formula & space group & system & measured & theory & remark & result \\
\hline
B4 Cr1 W3 & Imm2 & +0.75% axial strain in the [100] direction & - & DFT-r2SCAN & - & a-axis length 3.100 Å; b 3.084 Å; c-axis lattice parameter 16.60 Å; density ρ 13.53 g/cc; mean nearest-neighbour (NN) spacing 2.069 Å; minimum first-shell coordination distance d$_{min}$ of W 2.287 Å \\
F6 Tl1 V1 & R-3 & - & - & DFT-r2SCAN & - & enthalpy of formation -2.77 eV/atom \\
Cd2 Pb1 Sn1 Te4 & Pmmm & - & - & mBEEF & - & enthalpy of formation -0.31 eV/atom \\
Ba1 Fe1 La1 O6 Ru1 & P-42c & - & - & DFT-r2SCAN & - & density ρ 6.976 g/cc; mean nearest-neighbour (NN) spacing 2.115 Å; a-axis length 5.627 Å; c-axis lattice parameter 7.957 Å \\
VFe2Al & Fm-3m & +1% biaxial strain in the (001) plane, other dimensions held & - & DFT (LDA) & without LO-TO splitting & maximum zone-center phonon frequency (no LO-TO splitting) 387 cm^-1 \\
CsCuC2 & P4/mmm & - & - & DFT-HSE06 & - & density ρ 3.140 g/cc; mean nearest-neighbour (NN) spacing 1.957 Å; a-axis length 4.849 Å; c-axis lattice parameter 4.957 Å; avg. NN distance at the Cs site (8 neighbors) 3.485 Å \\
S1 Te5 Zn6 & C2/m & - & - & DFT-PBEsol & - & avg. NN distance at the Zn site (6 neighbors) 2.803 Å \\
InGa2B2As5 & R3m & - & - & MACE-MPA-0 (machine-learned potential) & - & V/N 21.0 Å³ per atom \\
SnSe (tin(II) selenide) & P2$_1$/m & -2% axial strain in the [100] direction & unstrained SnSe (orthorhombic distorted rock salt): band gap 0.9 eV (300 K, indirect) & DFT-HSE06 & - & theoretical E$_{gap}$ 0.79 eV \\
Bi1 Cs6 Sb1 Te6 & R3m & - & - & PET-OMAD-S (machine-learned potential) & - & V/N 45.5 Å³ per atom \\
Cd1 Hg2 Te4 Zn1 & R3m & - & - & GW (G0W0@r2SCAN) & - & theoretical min. direct gap 0.686 eV \\
Ba1 Ni1 Si1 & P2$_1$3 & - & - & DFT-r2SCAN & - & theoretical E$_{gap}$ 0.00 eV \\
Bi1 P2 Sb1 Te6 & Cm & -4.5% (100) biaxial strain, out-of-plane dimension fixed & - & rev-vdW-DF2 & - & theoretical E$_{gap}$ 0.00 eV \\
ordered IrAl$_{0.5}$Ga$_{0.5}$ & Fm-3m & - & - & DFT-PBEsol & - & B$_0$ 251 GPa \\
Cr1 Mo1 O6 V2 & R3 & -1.6% isotropic strain within the (0001) plane & - & DFT-PBEsol & - & magnetic moment 0.06 μB per atom \\
Ag1 Cs4 Li3 Te8 Ti2 & C2 & +2% (001) biaxial strain, out-of-plane dimension fixed & - & DFT-PBEsol & - & directionally averaged hole effective mass (harmonic mean) 0.751 m_0; strain energy E$_s$ 2.970 meV atom⁻¹; mean biaxial stress (tension positive) 0.700 GPa \\
ilmenite nickel titanium oxide & R-3 & - & formation enthalpy -1202 kJ/mol, or -2.492 eV/atom (298 K, Kubaschewski's thermochemical tables) & DFT-r2SCAN & - & enthalpy of formation -2.51 eV/atom \\
UCd2O5 & C2/c & +3% biaxial strain in the (001) plane & - & r2SCAN+D3(BJ) & - & average ε$_∞$ 4.578; directionally averaged long-wavelength refractive index 2.140 \\
Be2 Cd1 Hg1 Mg4 Se8 & Pm & - & - & DFT-PBEsol & - & V/N 24.3 Å³ per atom \\
Al2 As1 Ga1 P2 & P3m1 & - & - & DFT-HSE06 & - & a-axis length 3.907 Å; c-axis lattice parameter 19.26 Å; density ρ 3.398 g/cc; mean nearest-neighbour (NN) spacing 2.385 Å \\
Ta7Ni & I4/mmm & - & - & DFT (LDA) & - & density of states N(E) averaged over approximately E$_F$ ± 0.2 eV 0.751 states/eV per atom \\
Mo1 O6 Ti1 Zr1 & Cm & - & - & PET-OMat-S (machine-learned potential) & without LO-TO splitting & maximum zone-center phonon frequency (no LO-TO splitting) 756 cm^-1 \\
SnIBr2 & C2/m & -3% biaxial strain in the (001) plane & - & evGW0@r2SCAN & - & theoretical min. direct gap 4.552 eV \\
C$_7$H$_8$N$_4$S & P2$_1$ & - & - & DFT (LDA) & doubtful & effective mass of electrons 6.42 m_0 \\